First-principles data

HfCuRbSe3 (Cmcm), temperature: 600, bands: hse06, carriers: electrons, doping: 19 | strained cells' stresses (r²SCAN) | longitudinal modulus C_L as entered in AMSET: 71 GPa
Tl2Cu2SnTe4 (Fmm2), (100) surface | r²SCAN+rVV10 (remark: perhaps lowered by a distortion) | γ_surf: 0.34 J/m^2
HfCa2O4 (Pbam) | r²SCAN0 | formation energy from the elements: -3.56 eV per atom
Pd3Cs2Se4 (Fmmm) | HSE06 | formation energy from the elements: -0.92 eV per atom
Al3ZnLa (I4mm) | linear response in r²SCAN | electron-phonon mass enhancement parameter λ: 0.25
Zr2Ir (I4/mcm) | r2SCAN | ρ: 10.19 g/cm³ | formation energy ΔE_cp relative to the most competing phases: 33 meV per atom | E_coh: 6.89 eV per atom | N(E_F): 0.97 per eV per atom
BaCa2Y6O12 (P-6) | r2SCAN | bulk modulus K: 127 GPa
delafossite CuGaO2 (R-3m) | r2SCAN | calculated Kane energy E_P of the lowest direct interband transition: 0.00 eV
cubic tantalum carbide | r²SCAN, harmonic | min. optical phonon freq. at Γ (DFT-r2SCAN, neg. if imag.): 541 1/cm | frequency of the top phonon branch at Γ at the r2SCAN level, ignoring LO-TO splitting: 541 1/cm | r2SCAN frequency of the softest cell-doubling mode (imaginary shown as negative): 75 1/cm | largest-magnitude imaginary frequency in the r2SCAN phonon spectrum (shown as negative, 0 if none): 0 1/cm | phonon cutoff frequency from r2SCAN: 676 1/cm | r2SCAN phonon frequency averaged over all modes: 370 1/cm
SnIn2ZnP4 (I-42m) | AMSET without the carriers' screening of phonons (r²SCAN's bands fitted to HSE06's, with spin-orbit coupling) | polar optical phonon (POP) fraction of intrinsic hole scattering at 600 K: 89 % | thermoelectric power factor (PF) anisotropy ratio, best/worst axis, with hole doping optimized for the best axis (AMSET, T = 600 K): 1.0 | maximum p-type power factor along the best axis at 600 K from AMSET: 44.4 μW/(cm K²) | AMSET-predicted p-type electrical conductivity at a carrier density of 10¹⁹ cm⁻³ and T = 600 K: 69 S/cm | hole drift mobility μ computed using AMSET at a carrier density of 10¹⁹ cm⁻³ and 600 K: 43 cm²/(V s)
ZnSiN2 (I-42d), (102) surface | r2SCAN | γ_surf: 2.40 J/m^2
zinc-blende boron phosphide (F-43m), temperature: 300 | Boltzmann equation in the hybrid HSE06 | mean phonon thermal conductivity at room temperature from Boltzmann transport with the HSE06 hybrid functional: 554.73 W/mK | lowest principal lattice thermal conductivity (LTC) at room temperature from an HSE06 phonon BTE calculation: 554.73 W/mK | κ_ph anisotropy ratio (max/min, 300 K, HSE06-BTE): 1.00 | average phonon broadening relative to mode frequency at room temperature from the BTE with the HSE06 hybrid functional: 0.14 % | proportion of lattice thermal conductivity due to interband phonon tunnelling at room temperature (Boltzmann transport, HSE06): 0.11 %; vs lab value: thermal conductivity = 4.6 W/(cm K) (zincblende)
beta-lithium phosphate | HSE06 | formation energy from the elements: -2.51 eV per atom; vs lab value: formation enthalpy = -2096 kJ/mol, or -2.715 eV/atom (powder, 298.15 K, evaluated thermochemical data)
CuAs (10-11) (P63/mmc) | r2SCAN | work function: 4.99 eV
Au2CuLa2 (C2/m) | r2SCAN | calculated energy gap: 0.00 eV
Sb2TeBr (R-3m) | HSEsol | formation energy from the elements: -0.26 eV per atom